[DFT (PBEsol)] octalithium plumbate (R-3, #148) (remark: without LO-TO splitting): highest phonon wavenumber at q = 0 (without LO–TO splitting) = 610 cm⁻¹
[DFT-LDA] C54 titanium disilicide (Fddd, #70), ε_[010] = -1.5%, uniaxial: mean density of states in a window of roughly ±0.2 eV centred on E_F = 0.351 states/eV per atom, energy relative to the unstrained structure = 3.278 meV atom⁻¹, uniaxial tensile stress (negative in compression) = -5.362 GPa
[WC] C15 SrIr2: mean density of states in a window of roughly ±0.2 eV centred on E_F = 1.017 states/eV per atom
[PET-MAD-S 1.6+D3(BJ) (machine-learned potential)] magnesite (MgCO3) (R-3c), -1% biaxial strain in the (0001) plane: volume = 9.1 Å³/atom [experimental value: unstrained MgCO3 (R-3c): volume = 9.31 Å³/atom (297 K, diffraction)]
[DFT (PBEsol)] CsCl-type RuHf (remark: without LO-TO splitting): highest phonon wavenumber at q = 0 (without LO–TO splitting) = 172 cm⁻¹
[DFT (PBEsol)] niobium diarsenide (C2/m, #12): average distance between As and its 6 nearest neighbours = 2.716 Å
[r2SCAN meta-GGA] GaAl2PSb2 (Cm, #8): directionally averaged hole effective mass (harmonic mean) = 0.204 mₑ
[r2SCAN meta-GGA] HfWMoC3 (P3m1, #156): mean density of states in a window of roughly ±0.2 eV centred on E_F = 0.462 states/eV per atom
[DFT (PBEsol)] mercury(II) telluride (F-43m, #216), at a pressure of 4 GPa (remark: without LO-TO splitting): highest phonon wavenumber at q = 0 (without LO–TO splitting) = 132 cm⁻¹ [experimental value: HgTe (zinc blende, F-43m): highest zone-centre phonon = 116 cm⁻¹ (film, 1.5 K, resonant Raman scattering)]
[DFT (PBE)] ZrTi2N3 (I4/mmm, #139): mean density of states in a window of roughly ±0.2 eV centred on E_F = 0.372 states/eV per atom
[DFT (PBEsol)] strontium nitride hydride (R-3m, #166), ε_[11-20] = +1.2%, uniaxial: polycrystalline longitudinal elastic wave velocity v_l = 4.553 km/s, speed of sound (shear waves, polycrystal) = 2.763 km/s, Debye characteristic temperature from elastic data = 338.9 K
[PBE+D3(BJ)] cubic BAs (F-43m): directionally averaged hole effective mass (harmonic mean) = 0.234 mₑ
[DFT (PBEsol)] YCu (Pm-3m): mean density of states in a window of roughly ±0.2 eV centred on E_F = 0.567 states/eV per atom, Fermi-surface average of v_F = 5.987 10⁵ m/s, unscreened plasma energy averaged over polarisation directions = 5.229 eV, mean ρ_0 × λ over crystal directions = 11.13 10⁻¹⁶ Ω m²
[WC] KYS2 (R-3m, #166): volume = 25.2 Å³/atom [experimental value: volume = 25.54 Å³/atom (293 K, diffraction)]
[DFT (PBEsol)] ordered PdGe0.5Si0.5 (P4/mmm, #123): bulk elastic modulus = 130 GPa
[r2SCAN meta-GGA] ordered Ta0.5Nb0.5C (P-6m2, #187): bulk elastic modulus = 292 GPa
[DFT (PBEsol)] diamond (carbon), ε_[001] = -0.8%, uniaxial: directionally averaged hole effective mass (harmonic mean) = 0.335 mₑ, energy relative to the unstrained structure = 1.222 meV atom⁻¹, uniaxial tensile stress (negative in compression) = -8.325 GPa [experimental value: unstrained C (diamond, Fd-3m): hole mass = 0.75 m_e (300 K, density-of-states)]
[PET-OMAD-S (machine-learned potential)] ordered Sc0.5Al0.5N (P3m1, #156), +1.2% isotropic strain within the (0001) plane: Tr(κ_L)/3 at 300 K = 64.09 W m⁻¹ K⁻¹, phonon thermal conductivity perpendicular to the c-axis at 300 K = 65.77 W m⁻¹ K⁻¹, lattice contribution to the c-axis thermal conductivity at 300 K = 60.73 W m⁻¹ K⁻¹, Tr(κ_L)/3 at 300 K with zero isotopic mass variance = 64.12 W m⁻¹ K⁻¹
[PET-OMat-S (machine-learned potential)] WMoIrPt (Pmm2, #25): lowest Γ-point phonon frequency excluding acoustic modes (imaginary reported as negative) = 98.36 cm⁻¹
[DFT (PBEsol)] pyrite-type nickel diarsenide (Pa-3, #205): volume = 15.5 Å³/atom [experimental value: volume = 16.01 Å³/atom (diffraction)]
[PET-OMAD-S (machine-learned potential)] In2NP (R3m, #160): E_f = 0.06 eV per atom
[DFT (PBEsol)] GaBP2 (R3m, #160), applied [0001]–[1-100] shear of +1.8%: calculated lowest direct band-gap energy E_dir = 1.212 eV
[DFT (PBEsol)] PbAs2O6 (P-31m, #162): density = 6.538 g/cc, ⟨d_NN⟩ = 1.932 Å, lattice parameter a = 4.925 Å, lattice constant c = 5.478 Å, ⟨d⟩ from the As site to its 6 NNs = 1.857 Å [experimental value: density = 6.42 g/cm³ (288 K), a = 4.87, c = 5.49 Å (PbSb2O6 type)]
[PET-OMat-S (machine-learned potential)] TiW3 (Cmmm): volume = 16.2 Å³/atom
[PET-MAD-S 1.6 (machine-learned potential)] hexagonal trilithium antimonide (P6_3/mmc, #194): volume = 19.6 Å³/atom [experimental value: volume = 19.88 Å³/atom (diffraction)]
[DFT (PBEsol)] AgCuSi (P63/mmc): unscreened plasma energy averaged over polarisation directions = 6.533 eV, free-carrier plasma energy in the ab plane = 6.227 eV, c-axis Drude plasma frequency = 7.105 eV, mean ρ_0 × λ over crystal directions = 10.24 10⁻¹⁶ Ω m², ab-plane ρ × λ = 11.37 10⁻¹⁶ Ω m², ρλ along the c-axis = 8.554 10⁻¹⁶ Ω m²
[mBJ] ordered Ga0.5Al0.5Sb (P-4m2, #115): calculated VBM–CBM gap = 1.06 eV
[DFT (PBEsol)] LaAg (Pm-3m, #221): mean density of states in a window of roughly ±0.2 eV centred on E_F = 1.065 states/eV per atom, Fermi-surface average of v_F = 4.676 10⁵ m/s, unscreened plasma energy averaged over polarisation directions = 5.204 eV, mean ρ_0 × λ over crystal directions = 10.17 10⁻¹⁶ Ω m²
[DFT-LDA] InSc2N3 (P3m1, #156): calculated VBM–CBM gap = 1.69 eV
[DFT (PBEsol)] Sr2TeS (P4/mmm): volume = 31.7 Å³/atom
[PET-OMAD-S (machine-learned potential)] yttrium orthotantalate (I4_1/amd, #141) (remark: without LO-TO splitting): highest phonon wavenumber at q = 0 (without LO–TO splitting) = 915 cm⁻¹ [experimental value: YTaO4 (M fergusonite (monoclinic)): highest zone-centre phonon = 825 cm⁻¹ (Raman-active modes only, Raman spectroscopy)]
[PET-MAD-S 1.6 (machine-learned potential)] VWCP (R3m, #160): bulk elastic modulus = 244 GPa